First-principles data

According to r2SCAN, Si-XII (uniaxial strain ∥ [0001]: +1%) has a mean atomic volume of 18 A^3/atom. When unstrained Si (Fd-3m) is measured, the volume is 20.02 Å³/atom (diffraction).
According to revPBE, CoAl (P-6m2) has a mean atomic volume of 13 A^3/atom.
According to MACE-MPA-0 (machine-learned potential), ordered Ge0.5Si0.5O2 (P2_1) (-0.8% isotropic strain within the (001) plane) has a mean atomic volume of 16 A^3/atom.
According to Tersoff (force field), quartz (SiO2) (P3_221) (+2.4% isotropic strain within the (0001) plane) has a mean atomic volume of 14 A^3/atom. As measured, unstrained SiO2 (P3121) has a volume of 12.62 Å³/atom (diffraction).
At the PBE+D3(BJ) level, BAlAsSb (Pmm2) shows a mean atomic volume of 20 A^3/atom.
At the SevenNet-l3i5 (machine-learned potential) level, AgCd2FeTe4 (Cm) (+1% isotropic strain within the (001) plane) shows a mean atomic volume of 34 A^3/atom.
According to PBEsol, CuMg4As3 (P-6m2) has a mean atomic volume of 21 A^3/atom.
At the PBE level, GaAlNBi (Pmm2) shows a mean atomic volume of 20 A^3/atom.
According to optB88-vdW, Li2WO4 (Fd-3m) (-1.2% isotropic strain within the (001) plane) has a mean atomic volume of 11 A^3/atom. As measured, unstrained Li2WO4 (C2/c) has a volume of 10.36 Å³/atom (diffraction).
At the r2SCAN level, Sn2PbSi (R3m) (uniaxial strain ∥ [0001]: -2%) shows a mean atomic volume of 32 A^3/atom.
At the revTPSS level, ordered TiSi0.625Ge0.375 (Cm) (at 2 GPa) shows a mean atomic volume of 15 A^3/atom.
At the rev-vdW-DF2 level, PtP2SnSe6 (C2) (uniaxial strain ∥ [001]: +1%) shows a mean atomic volume of 26 A^3/atom.
According to PBE+D3(BJ), CuInCl4 (P2/m) has a mean atomic volume of 23 A^3/atom.
According to SevenNet-0 (machine-learned potential), B2 AuZn has a mean atomic volume of 16 A^3/atom. Measurements on it find a volume of 15.58 Å³/atom (diffraction).
According to PBE, C (P4_32_12) has a mean atomic volume of 6 A^3/atom. Experimentally, C (Fd-3m) has a volume of 5.67 Å³/atom (303 K, diffraction).
According to PBE, elpasolite Cs2LiYCl6 (-0.5% isotropic strain within the (110) plane) has a mean atomic volume of 30 A^3/atom. Experiment gives unstrained Cs2LiYCl6 (Fm-3m) a volume of 28.82 Å³/atom (diffraction).
According to PET-OMat-S (machine-learned potential), BaSrTi2O6 (P4/mmm) has a mean atomic volume of 13 A^3/atom.
At the PET-OMat-S (machine-learned potential) level, FeTeSe (Pmn2_1) shows a mean atomic volume of 19 A^3/atom.
According to rev-vdW-DF2, Nb2WMoSe8 (Pmm2) (-1% isotropic strain within the (010) plane) has a mean atomic volume of 21 A^3/atom.
According to SCAN, ScMoGa2 (Pmm2) has a mean atomic volume of 17 A^3/atom.
According to r2SCAN, K5AgS3 (P-62m) has a mean atomic volume of 33 A^3/atom.
At the GFN1-xTB (tight binding) level, ordered Ga0.5Al0.5P (Cm) shows a mean atomic volume of 22 A^3/atom.
At the PW91 level, HgZnSe2 (P3m1) (-1.2% uniaxial strain along [1-100]) shows a mean atomic volume of 27 A^3/atom.
According to EAM (force field), WMo2 (Fmmm) (uniaxial strain ∥ [010]: -1%) has a mean atomic volume of 16 A^3/atom.